Simulation summary

| Compound | Symmetry | Case | Theory | Remark | Result | experimental value |
|---|---|---|---|---|---|---|
| amorphous mixed oxide of indium, gallium and zinc in the atomic proportions 1:3:6 | - | 84 O atoms, quenched structure 4, no defects | r2SCAN | not checked against measurements; a learned potential made the glass | avg. O 1s ΔBE vs. overall mean (initial state, 11 sites bonded to 1 In + 1 Ga + 2 Zn) -0.01 eV; mean initial-state ΔEB(O 1s) for the 4 sites with 1 In + 2 Zn coordination (zero at the mean of all O sites) -0.51 eV; mean initial-state ΔEB(O 1s) for the 4 sites with 1 In + 3 Zn coordination (zero at the mean of all O sites) -0.19 eV; average initial-state O 1s binding energy shift of the 6 atoms coordinated by 4 Zn, relative to the average over all O atoms 0.08 eV | - |
| GdAlO3 perovskite | Pnma | - | HSE06 on r2SCAN+rVV10 geometries | 4f levels left out | calculated VBM–CBM gap 6.86 eV | optical gap 7.08 eV (host exciton energy) |
| gas-phase abstraction Ir(EtCp)(cod) + OH → Ir(cyclo[C(CH2CH2)CHCHCHCH])(cod) + H2O | - | cod: 1,5-cyclooctadiene | ωB97X-D3(BJ) | - | change in entropy from reactants to products at 298 K and 1 bar 13.1 J/(mol K); ZPE correction to ΔH_rxn -6.0 kJ mol⁻¹ | - |
| reduced-density amorphous InGaZnO4 (ρ = 5.53 g cm⁻³) | - | O atom (bonded to 2 In and 1 Ga; 3.97 Å from the defect) at interstitial H (charge +1; as a hydroxyl; nearest metals Ga at 2.4 Å, In at 2.7 Å, Ga at 2.8 Å, Zn at 2.9 Å and In at 3.5 Å) | HSE06 on r2SCAN geometries | such values missed their lab check; a learned potential made the glass | ¹⁷O C_Q 4.33 MHz | - |
| amorphous mixed oxide of indium, gallium and zinc in the atomic proportions 3:1:1 | - | In atom (neighbours O at 2.02, 2.07, 2.18 and 2.42 Å; nearest metal In at 3.15 Å; 2.07 Å from the defect) with the most spin in its sphere at an O vacancy (charge +1; the missing O was bonded to 4 In; nearest metals In at 1.9 Å, In at 2.1 Å, In at 2.3 Å, In at 2.8 Å and Zn at 3.8 Å) | LAK on r2SCAN geometries | a learned potential made the glass; the structure isn't a minimum in HSE06; this form is never the stable one in HSE06 | s-channel spin population in the atom's projector augmented-wave sphere 0.072 electrons; l = 1 projected spin population in the atom's PAW augmentation sphere 0.074 electrons; d spin density integrated over the atom's PAW sphere 0.004 electrons | - |
| step in which adsorbed HCOOH and adsorbed Cl react to give adsorbed HCOO and adsorbed HCl on Mo(111) | - | - | optB88-vdW//rev-vdW-DF2 | the same calculation in rev-vdW-DF2 missed its lab check; freeing the products takes more than this barrier; no saddle, and the path may rise further; a reactant or product has no intact minimum | activation energy along the proposed path, from separately adsorbed reactants 1.10 eV | - |
| LiTaO3 | R3c | LiNbO3-type, uniaxial compression along [2-1-10], other stress components relaxed | r2SCAN | - | ε_trans (⊥ load, ⊥ [01-10]) at ε_axial = −0.8% 0.2 %; ε_trans (⊥ load, ⊥ [01-10]) at ε_axial = −2% 0.5 %; ε_trans (⊥ load, ⊥ [01-10]) at ε_axial = −4% 1.1 %; ε_trans (⊥ load, ⊥ [01-10]) at ε_axial = −6% 1.7 %; ε_trans (⊥ load, ⊥ [01-10]) at ε_axial = −8% 2.2 %; ε_trans (⊥ load, ⊥ [01-10]) at ε_axial = −10% 2.8 % | - |
| tetragonal SrTiO3 | - | Sr vacancy, charge -1, spin 1/2, about C1 symmetry, nucleus: O with 2 Ti at 2.08 to 2.09 Å and 2 Sr at 2.72 to 2.78 Å, with the most spin | HSE06 | this charge is never the stable one; some of the distortion may be the host's own | local p-channel spin population (PAW-sphere projection) 0.668 electrons | - |
| amorphous In-Zn mixed oxide with a molar In-to-Zn ratio of 1:1 | - | In atom (bonded to 5 O and 1 H; to 6 O without the defect; 1.98 Å from the defect) at an O vacancy holding one H (charge +1; as H on metal; the missing O was bonded to 4 In; nearest metals In at 2.1 Å, In at 2.1 Å, In at 2.4 Å, In at 2.5 Å and In at 3.6 Å) | r2SCAN | such values missed their lab check, which had only other elements; a learned potential made the glass | ¹¹⁵In quadrupole coupling C_Q (eQV_zz/h) 86 MHz; quadrupole asymmetry parameter η 0.79 | - |
| aqueous-phase Si–C bond cleavage by H2O in Si(CH2SiH3)F2-CH2SiH3 (SiC or SiCO cluster model) | - | direct pathway with no adduct intermediate, in pure water, 3 extra water molecules treated explicitly | ωB97M-V/C-PCM//B3LYP-D4 | this method missed its lab check | ΔG‡ at 25 °C (maximum rise in G from the reactants or any prior minimum) 176.1 kJ mol⁻¹; common logarithm of the transition-state theory (TST) rate per bond per second in pure water at 25 °C -18.1 | - |
| oxygen interstitial defect in amorphous In-Ga-Zn oxide of metal composition In:Ga:Zn = 5:1:3 | - | - | r2SCAN | a learned potential made the glass; not checked against measurements, and a related check on crystals missed | standard deviation among sites of the thermodynamic charge transition level (0/-2) 0.11 eV; intersite standard deviation of the height of the (0/-2) level above the top of the valence band 0.15 eV | - |
| SiBr2CH3 on the (110) surface of tungsten | - | - | rev-vdW-DF2 | some starts fell apart, so it may be short-lived | net atoms-in-molecules (AIM) charge of the adsorbate -0.42 e; adsorbate-induced work function change, one adsorbate per 1.14 nm² -0.51 eV; highest harmonic wavenumber of the adsorbate 3037 1/cm | - |
| the aqueous cleavage of the Si-O bond of Si(OSiH3)2F-OSiH3 (a cluster model of SiO2) by water | - | 3 further explicit waters, in pure water, associative path | r2SCAN-D4/SMD//B3LYP-D4 | this method missed its lab check; in ωB97M-V/SMD it lies below a neighboring minimum, so is no barrier from that side | Gibbs energy ΔG of transition state 3 (hydrogen transfer step) with respect to infinitely separated reactants at 25 °C 42.6 kJ mol⁻¹ | - |
| S on the Si site at the Si-terminated NiSi2(111)/Si-terminated 3C-SiC(111) coincidence interface | - | one solute atom per 1.13 nm², with SiC strained 2.9% and 2.9% to fit a 9:13 surface-cell match at 13.9° rotation | PBEsol | the same calculation in r2SCAN missed its lab check; an idealized interface, with no sites tried inside the SiC; the conductor would break within itself first; includes a transfer of charge that parted faces wouldn't have | change in ideal work of separation per segregant atom, Rice-Wang thermodynamic model, segregant on the SiC fracture surface (negative if embrittling) -2.13 eV | - |
| Si2N2O on Si(001) | - | Si dangling bond (backed by three Si, a centre of the Pb family) near the interface, 0.8 Å into the Si from interface 1, total charge +1, reaction: Si-H + H on an anion → bare Si + H2 | HISS + transition-state theory with a kT/h prefactor | one path at one site in one model; the H2 is bound to the site; the same calculation in HSE06 missed its lab check | common logarithm of the forward rate coefficient in s⁻¹, with zero-point correction, at 125 °C 6.2; common logarithm of the forward rate coefficient in s⁻¹, with zero-point correction, at 400 °C 9.2; log10 of the ZPE-corrected reverse rate constant in s⁻¹ at 125 °C 7.5; log10 of the ZPE-corrected reverse rate constant in s⁻¹ at 400 °C 9.9 | - |
| excess Al atom dissolved in fluorosilicate glass (SiOF) at 7% F | - | for q = 0, averaged over cells with only the lowest-energy site of each counted | r2SCAN | not checked against measurements; the glass is a bond-switching model | E_sol vs. bulk Al 2.05 eV; solution energy referenced to the isolated Al atom -1.53 eV | - |